First-principles data

| crystal | space group | system | functional | remark | result | measured |
|---|---|---|---|---|---|---|
| orthorhombic CrGaF<sub>5</sub> | Immm | biaxially strained by +3% in the (010) plane | SevenNet-0 (machine-learned potential) | - | mean atomic volume 14 A^3/atom | - |
| trigonal TaCrN<sub>2</sub> | P3m1 | without spin polarization | PBEsol | - | electronic density of states near the Fermi level (within about 0.4 eV) 0.635 states/eV per atom; energy referenced to the state obtained from a ferromagnetic (FM) initial guess -17.83 meV per Cr atom | - |
| tetragonal KLaTi<sub>2</sub>O<sub>6</sub> | I-42m | - | PBEsol | doubtful | hole effective mass m<sub>h</sub>* harmonically averaged over directions 1.169 mₑ | - |
| trigonal Ti<sub>2</sub>Mo<sub>2</sub>S<sub>3</sub>Se<sub>5</sub> | P3m1 | - | HSE06 | - | computed electronic band gap 0.0 eV | - |
| rhombohedral SrSn<sub>2</sub>As<sub>2</sub> | R-3m | biaxially strained by -0.8% in the (0001) plane | MACE-MPA-0 (machine-learned potential) | - | wavenumber of the lowest-lying optical phonon at the Brillouin zone centre (negative if imaginary) 56.79 cm-1 | - |
| hexagonal Pd<sub>3</sub>Ni<sub>3</sub>GeSi<sub>2</sub> | P-6 | - | PET-OMat-S (machine-learned potential) | - | second-order elastic constant C<sub>44</sub> 87.69 GPa | - |
| inverse perovskite Sc<sub>3</sub>AlC | - | - | PBEsol | - | ρ 3.237 g cm⁻³; average nearest-neighbor distance 2.419 angstrom; cell parameter a 4.468 angstrom; mean distance between the scandium site and the 2 closest atoms 2.234 angstrom | a = 4.48 Å (powder) |
| hafnium disulfide (HfS<sub>2</sub>) | - | atomically thin sheet, uniaxial strain ε<sub>yy</sub> = +0.75%, y in-plane and ⊥ shortest lattice vector | PBEsol | - | energy relative to the unstrained structure 0.334 meV atom⁻¹; uniaxial membrane stress (negative in compression) 0.600 N/m | - |
| zincblende zinc selenide | - | biaxially strained by +1.2% in the (001) plane | PBEsol0 | - | computed smallest valence-to-conduction band gap at the same k-point 2.594 eV | unstrained ZnSe (F-43m): band gap = 2.8 eV (0 K) |
| L12 Fe<sub>3</sub>Pt | - | biaxially strained by +1.2% in the (001) plane | MEAM (force field) | - | mean atomic volume 13 A^3/atom | unstrained Fe3Pt (Pm-3m): volume = 12.97 Å³/atom (diffraction) |
| LiAu3O2 | R-3m | - | SevenNet-l3i5 (machine-learned potential) | without LO-TO splitting | ω<sub>max</sub>(Γ) 658 cm-1 | - |
| orthorhombic Pb<sub>4</sub>C<sub>3</sub>Ge | Amm2 | - | r2SCAN | - | mean atomic volume 22 A^3/atom | - |